First-principles data

LaSiAl₃ [No. 107] / r²SCAN+SOC / volume 20.2 Å³/atom
Cu₂HgSnS₄ [No. 121], uniaxially strained by +2% along [110] / DFT (r2SCAN) / lattice constant a 5.647 Å / lattice constant c 10.78 Å / density 5.556 g/cm³ / mean distance to the nearest neighbour 2.363 Å / shortest distance from Cu to its first shell of neighbours 2.311 Å / longest distance from Cu to its first shell of neighbours 2.319 Å; vs measured: unstrained Cu2HgSnS4 (stannite, I-42m): density = 5.646 g/cm³ (300 K, X-ray); unstrained Cu2HgSnS4 (I-42m): a = 5.57 Å
CaNb2O6 [C2/m], +1% biaxial strain in the (001) plane / DFT (r2SCAN) / lowest optical phonon at the zone centre (negative if imaginary) 135.0 cm⁻¹ / mean electronic relative permittivity 3.958 / long-wavelength refractive index (mean over directions) 1.989; vs measured: unstrained CaNb2O6 (fersmite, Pbcn): refractive index = 2.1 (single crystal, middle principal value)
In₂PAs [No. 156], +1.2% equibiaxial strain in (0001) / DFT (PBEsol) (remark: without LO-TO splitting) / top optical phonon 316 cm-1